Simulation summary

B2 osmium monosilicide
functional: DFT (LDA)
volume: 12.4 Å³ per atom
experimental value: OsSi (P213): volume 13.22 Å³/atom (diffraction)

rhombohedral ordered ZnS₀.₈Se₀.₂ (R3m), external pressure of 6 GPa
functional: Stillinger-Weber (force field)
volume: 19.3 Å³ per atom

Zn2SSe (P-4m2)
functional: DFT-PBEsol
static dielectric constant: 9.7

RuPtGa2 (P4/mmm)
functional: DFT-PBEsol
remark: doubtful: it includes the strain energy of another functional's geometry
formation energy: -0.47 eV per atom

monoclinic ordered Sc₀.₈In₀.₂N (C2/m)
functional: DFT-PBEsol
static dielectric constant: 46.0

cubic OsPb (P2₁3)
functional: PET-MAD-S 1.6 (machine-learned potential)
shear modulus (Hill average): 39.60 GPa
Young's modulus (Hill average): 108.0 GPa
elastic constant C11: 205.5 GPa
elastic constant C12: 94.84 GPa
elastic constant C44: 31.59 GPa
Poisson's ratio (Hill average): 0.363

cubic hafnium monosilicide (Pm3̄m)
functional: MACE-MPA-0 (machine-learned potential)
formation energy: -0.31 eV per atom
experimental value: HfSi (Pnma): formation enthalpy -142.26 kJ/mol, or -0.73719 eV/atom

rhombohedral SnSi₁₁ (R3)
functional: DFT (LDA)
volume: 20.6 Å³ per atom

zinc-blende SiGe (F-43m)
functional: DFT (LDA)
remark: doubtful: it includes the strain energy of another functional's geometry
energy relative to the I-4m2 structure: -1.40 meV/atom

rhombohedral potassium yttrium tetrafluoride (R3̄m)
functional: PET-MAD-S 1.6 (machine-learned potential)
elastic constant C44: 28.56 GPa

SrCaTi2O6 (I-42m), +1% uniaxial strain along [110]
functional: rigid-ion Morse (force field)
energy relative to the unstrained cell: 0.662 meV/atom
uniaxial stress, positive in tension: 1.783 GPa

rhombohedral Nb₂CGe (R3̄m), cell parameters taken from Nb₂CSi
functional: DFT (LDA)
computed band gap: 0.00 eV
experimental value: unstrained Nb2CGe (P63/mmc): band gap 0 eV (a metal, no gap)